Simulation summary

Li2 Lu1 S4 Y1 (I-4m2) | optB88-vdW | volume 20.0 Å^3/atom
magnesium selenide (MgSe) (I-43m) | LDA | volume 31.9 Å^3/atom
As3 Ga2 In3 P1 Sb1 (Cm) | r2SCAN | volume 26.9 Å^3/atom
ordered Mg0.5Zn0.5Te (Pnma) | PBEsol | volume 35.7 Å^3/atom
In2 Ir2 Sr1 (Fmmm) | r2SCAN | volume 22.6 Å^3/atom
ordered W0.75Mo0.25 (P4/nmm) | EAM (force field) | volume 15.8 Å^3/atom
Pb2 S1 Se2 Sn1 (Imm2) | PBEsol | volume 26.6 Å^3/atom
Li2Ga2S2TeSe (P1) | HSE06 | volume 23.1 Å^3/atom
Ag2 Cu4 Ni1 (I4mm) | EAM (force field) (remark: doubtful: it relaxed to a cell whose proportions differ from the given one's by over 8%) | volume 13.6 Å^3/atom
Au1 O8 P2 Rh1 (C2/m) | MACE-MPA-0 (machine-learned potential) | volume 13.4 Å^3/atom
Ag3 Au1 Sn1 (Cm) | PET-OMat-S (machine-learned potential) | volume 19.1 Å^3/atom
Al1 Na1 Se2 (I4/mcm) | SevenNet-l3i5 (machine-learned potential) | volume 23.5 Å^3/atom [measured: Al1 Na1 Se2 (C2/c): volume 24.88 Å³/atom (diffraction)]
Cu3 Ge2 Hg2 Na1 S8 (C2) | r2SCAN | volume 21.0 Å^3/atom
Al1 Ba4 H4 In3 Sn4 (P3m1) | MACE-MPA-0 (machine-learned potential) | volume 26.0 Å^3/atom
Br4 Cs1 H2 K1 (I422) | AM05 | volume 33.2 Å^3/atom
Ga2 Hf6 Pd1 (P-62m) | PBEsol | volume 19.3 Å^3/atom